Computed values

BeBr2 in Ibam, #72, -3% uniaxial strain along [001]
functional: PBE+D3(BJ)
mean atomic volume: 25.9 Å3/atom
lab value: unstrained BeBr2 (Ibam): volume = 26.77 Å³/atom (diffraction)

Ba3ZrTi2O9 in Pmm2, #25, at 6 GPa
functional: PBEsol
mean atomic volume: 13.0 Å3/atom

zinc-blende Sn0.5Si0.5, -1.5% biaxial strain in the (111) plane
functional: MS2
computed smallest valence-to-conduction band gap at the same k-point: 1.398 eV

ordered InP0.5As0.5 in P-4m2, #115
functional: PBE
remark: doubtful
arithmetic mean of the Voigt and Reuss shear moduli: 25.41 GPa
Young's modulus (Voigt–Reuss–Hill average): 65.80 GPa
C11: 91.65 GPa
C12: 27.11 GPa
C13: 41.63 GPa
C33: 77.21 GPa

wurtzite ZnSe in P63mc, #186, +2% biaxial strain in the (0001) plane, other dimensions held
functional: PBEsol
computed band gap Eg: 0.94 eV
lab value: unstrained ZnSe (wurtzite, P63mc): band gap = 2.83 eV

AlB3N2As2 in Pmm2, #25
functional: rev-vdW-DF2
mean atomic volume: 13.6 Å3/atom

Fe2SeS in Pmc21
functional: PBEsol
formation enthalpy: -0.31 eV per atom

Rh in Fm-3m
functional: rSCAN
density of states N(E) averaged over approximately EF ± 0.2 eV: 1.254 states/eV per atom
average Fermi velocity: 6.331 10⁵ m/s
arithmetic mean of the Voigt and Reuss shear moduli: 162.8 GPa
Young's modulus (Voigt–Reuss–Hill average): 409.8 GPa
C11: 446.9 GPa
C12: 200.9 GPa
lab value: shear modulus = 150 GPa (fcc, 293 K), Young's modulus = 379 GPa (fcc), C11 = 413 GPa (fcc, 300 K), C12 = 194 GPa (fcc, 300 K)

CaMnSnO4 in Imma, +2% uniaxial strain along [100]
functional: rigid-ion Morse (force field)
mean atomic volume: 14.0 Å3/atom

C14 Laves phase CaCd2
functional: PET-OMat-S (machine-learned potential)
C44: 13.16 GPa
ν_VRH: 0.331
longitudinal acoustic velocity (polycrystalline average): 3.121 km s⁻¹
transverse sound velocity vt of the polycrystalline aggregate: 1.567 km s⁻¹
θD^el: 177.0 K

W2MoO9 in P-3m1, #164, +2% biaxial strain in the (0001) plane
functional: PBE
mean atomic volume: 14.3 Å3/atom

ThVB4 in Cmmm, #65
functional: PET-MAD-S 1.6 (machine-learned potential)
mean atomic volume: 10.8 Å3/atom